[PBEsol] ScCu2GaO4 (P312): density = 5.418 g/cm³, mean distance to the nearest neighbour = 1.883 Å, lattice constant a = 5.342 Å, lattice constant c = 11.38 Å
[PBE] Ta3VO10 (#6): density = 6.510 g/cm³, mean distance to the nearest neighbour = 1.857 Å, lattice constant a = 3.928 Å, lattice constant b = 3.817 Å, lattice constant c = 12.82 Å, β of the conventional cell = 90.09 °
[PBE] Ti2NbMoSi4 (#25): density = 5.461 g/cm³, mean distance to the nearest neighbour = 2.613 Å
[r2SCAN] SnGeS2 (P4/mmm): density = 4.780 g/cm³, mean distance to the nearest neighbour = 2.808 Å, lattice constant a = 3.975 Å, lattice constant c = 5.616 Å, mean distance from the S site to its 6 nearest neighbours = 2.810 Å
[PBEsol] BaPbO3 (#74), initial space group C2/m: density = 8.246 g/cm³, mean distance to the nearest neighbour = 2.278 Å, lattice constant a = 6.038 Å, lattice constant b = 8.541 Å, lattice constant c = 6.131 Å, shortest distance from Pb to another atom = 2.177 Å; vs experiment: a = 6.02, b = 6.063, c = 8.501 Å (orthorhombic distorted perovskite, ceramic, 300 K, Ibmm setting, X-ray powder diffraction, on the paper's own axes); BaPbO3 (perovskite, Pm-3m): density = 8.3 g/cm³
[PBEsol] CrCoSb4 (P2/m): density = 8.109 g/cm³, mean distance to the nearest neighbour = 2.549 Å, lattice constant a = 5.818 Å, lattice constant b = 3.210 Å, lattice constant c = 6.555 Å, β of the conventional cell = 90.16 °
[PBE] simple cubic Sn: density = 6.674 g/cm³, mean distance to the nearest neighbour = 3.091 Å, lattice constant a = 3.091 Å, mean distance from the Sn site to its 3 nearest neighbours = 3.091 Å; vs experiment: Sn (body-centred tetragonal, I41/amd): density = 7.28 g/cm³
[r2SCAN] Ge2SnC3 (#156): density = 6.070 g/cm³, mean distance to the nearest neighbour = 1.899 Å, lattice constant a = 3.349 Å, lattice constant c = 8.447 Å, mean distance from the Sn site to its 4 nearest neighbours = 2.137 Å